{"formula": "CrFePd8Au2", "sg": "Fmmm, No. 69", "xc": "v2-sregTM", "remark": "not the ground state", "average DOS within approximately ±0.4 eV of the Fermi level [states/eV per atom]": 0.994, "spin polarization near the Fermi level [%]": 7.16, "largest on-site spin moment [μB]": 3.315}
{"formula": "ZrV2C", "sg": "Cmcm, No. 63", "xc": "HSE", "E_f [eV/atom]": -0.42}
{"formula": "ScTiSnN", "sg": "P63mc, No. 186", "xc": "GGA-PBEsol", "bulk resistivity at room temperature [micro-ohm cm]": 17.8}
{"formula": "GaNbO4", "sg": "I-4", "xc": "PBEsol+U", "calculated band gap Eg [eV]": 5.11}
{"formula": "Sr4SbCl5", "sg": "Immm, No. 71", "case": "in the Ba4SbCl5 lattice", "xc": "r²SCAN", "minimum optical phonon frequency ω_min at the Γ point (imaginary modes negative) [cm-1]": -58.38, "orientationally averaged electronic relative permittivity εr,∞": 3.255, "n_avg (long-wavelength limit, mean over directions)": 1.804}
{"formula": "PdNiBi", "sg": "P-62m, No. 189", "xc": "HSE", "V/N [A^3/atom]": 17.2}
{"formula": "PbTe", "sg": "P63/mmc", "case": "-1.2% biaxial strain in the (11-20) plane", "measured": "unstrained PbTe (Fm-3m): volume = 29.18 Å³/atom (diffraction)", "xc": "GFN1-xTB (tight binding)", "V/N [A^3/atom]": 30.0}
{"formula": "In2Al3AsBi4", "sg": "R3m, No. 160", "case": "in the In2Al3AsSb4 lattice", "xc": "GGA-PBEsol", "remark": "without LO-TO splitting", "highest optical phonon frequency at Γ [cm-1]": 319}
{"formula": "WC-type ZrTe", "case": "uniaxial strain ε = -1.5% along [11-20]", "xc": "GGA-PBEsol", "remark": "without LO-TO splitting", "highest optical phonon frequency at Γ [cm-1]": 212}
{"formula": "CdGa4As4S", "sg": "R3m, No. 160", "case": "in the ZnGa4As4S lattice", "xc": "SCAN0", "calculated lowest direct bandgap [eV]": 2.435}
{"formula": "Ca2Ag", "sg": "I4/mmm, No. 139", "xc": "r²SCAN", "crystallographic density Dx [g/cm3]": 3.390, "average nearest-neighbor distance ⟨dNN⟩ [Å]": 3.186, "lattice parameter a [Å]": 3.716, "c [Å]": 13.34, "average Ca-site bond length (9 nearest neighbors) [Å]": 3.468}
{"formula": "MgSc3Cu2", "sg": "P4/mmm, No. 123", "xc": "HSE", "incompressibility [GPa]": 68}